formula, space group, system, experiment, theory, remark, calculated electronic band gap [eV]
B2NP, P3m1, +3.6% shear strain between [11-20] and [1-100], -, TPSS, -, 0.00
ε-iron monosilicide, P2₁3, at 12 GPa, "FeSi (B20, P213) at ambient pressure: band gap 0.06 eV (approximate value)", GW (G0W0@PBE), doubtful, 0.17
WZ indium phosphide, -, -, "InP (P63mc): band gap 1.42 eV (nanostructure, 300 K, photoluminescence)", hybrid DFT (HSE06), -, 1.56
SrGaGeH, P3m1, on the lattice of BaGaGeH, -, HSE06@PBE, -, 0.70
ordered ZnS₀.₅Te₀.₅, P4̄m2, "+3.6% biaxial strain in the (001) plane, other dimensions held", unstrained ZnS0.5Te0.5 (alloy): band gap 2.36 eV, HSE06@PBE, -, 1.73
half-Heusler LiCdAs, F4̄3m, -, -, r2SCANh, -, 0.96
K₂PdCl₄ (potassium tetrachloropalladate(II)), P4/mmm, -, "optical gap 1.83 eV (single crystal, 8 K, optical absorption)", DFT (r2SCAN), -, 1.68
ordered Hg₀.₅Cd₀.₅S, P3m1, -, -, HSE06@PBE, -, 1.15